{"formula": "MgP2H10O10", "sg": "P-1", "xc": "DD-PBE0", "calculated largest spacing between adjacent energy levels near the Fermi level [eV]": 9.503, "calculated energy gap between occupied and unoccupied states [eV]": 9.503}
{"formula": "Na2MoO4", "sg": "Fddd", "case": "neutral Mo vacancy, 28-atom cell", "observed": "undoped Na2MoO4 (Fd-3m): optical gap = 4.57 eV (absorption edge from [F(R)hv]^2 plot, UV-Vis diffuse reflectance)", "xc": "TASK", "calculated largest spacing between adjacent energy levels near the Fermi level [eV]": 3.786, "calculated energy gap between occupied and unoccupied states [eV]": 3.786}
{"formula": "CdMg3Se6Zn2", "sg": "Cm, No. 8", "xc": "DD-r²SCANH", "calculated largest spacing between adjacent energy levels near the Fermi level [eV]": 3.259, "calculated energy gap between occupied and unoccupied states [eV]": 3.259}
{"formula": "ClH2I3Y2", "sg": "P3m1, No. 156", "xc": "r²SCAN+D3(BJ)", "calculated largest spacing between adjacent energy levels near the Fermi level [eV]": 3.433, "calculated energy gap between occupied and unoccupied states [eV]": 3.433}
{"formula": "AlIn2N4Sc", "sg": "Amm2, No. 38", "case": "neutral indium vacancy defect (Vac_In), periodic cell with 32 atoms", "xc": "HISS", "calculated largest spacing between adjacent energy levels near the Fermi level [eV]": 1.729, "calculated energy gap between occupied and unoccupied states [eV]": 1.729, "cell spin magnetic moment [Bohr magnetons]": 3, "maximum atom-resolved spin moment [Bohr magnetons]": 0.732}
{"formula": "Ge2O8TaY", "sg": "I-4, No. 82", "case": "neutral germanium vacancy defect (Vac_Ge) (site 2 of 2), periodic cell with 24 atoms", "xc": "HSE06", "calculated largest spacing between adjacent energy levels near the Fermi level [eV]": 2.373, "calculated energy gap between occupied and unoccupied states [eV]": 2.373, "cell spin magnetic moment [Bohr magnetons]": 4, "maximum atom-resolved spin moment [Bohr magnetons]": 0.715}
{"formula": "stannite Cu2HgSnSe4", "sg": "I-42m", "observed": "band gap = 0.17 eV (tetragonal)", "xc": "HISS", "calculated largest spacing between adjacent energy levels near the Fermi level [eV]": 0.812, "calculated energy gap between occupied and unoccupied states [eV]": 0.812}
{"formula": "MgO8Cl2", "sg": "P21/c", "xc": "HSE06", "calculated largest spacing between adjacent energy levels near the Fermi level [eV]": 7.957, "calculated energy gap between occupied and unoccupied states [eV]": 7.957}
{"formula": "scheelite-type SrMoO4", "sg": "I41/a", "case": "Ta substituting for Mo, 1 in 4", "xc": "DD-r²SCANH", "remark": "doubtful: the cell may not be fully relaxed", "calculated largest spacing between adjacent energy levels near the Fermi level [eV]": 4.306, "calculated energy gap between occupied and unoccupied states [eV]": 1.462, "maximum atom-resolved spin moment [Bohr magnetons]": 0.429}
{"formula": "Br4KPdRb", "sg": "Pmmm, No. 47", "xc": "HSE06", "calculated largest spacing between adjacent energy levels near the Fermi level [eV]": 2.728, "calculated energy gap between occupied and unoccupied states [eV]": 2.728}
{"formula": "CdI2-type silicon disulfide", "sg": "P-3m1, No. 164", "xc": "HSE06+D3(BJ)", "calculated largest spacing between adjacent energy levels near the Fermi level [eV]": 2.234, "calculated energy gap between occupied and unoccupied states [eV]": 2.234}
{"formula": "Cd3O4Zn", "sg": "Cmmm, No. 65", "observed": "Cd3O4Zn (alloy, Fm-3m): optical gap = 2.8 eV", "xc": "r²SCAN0", "calculated largest spacing between adjacent energy levels near the Fermi level [eV]": 2.001, "calculated energy gap between occupied and unoccupied states [eV]": 2.001}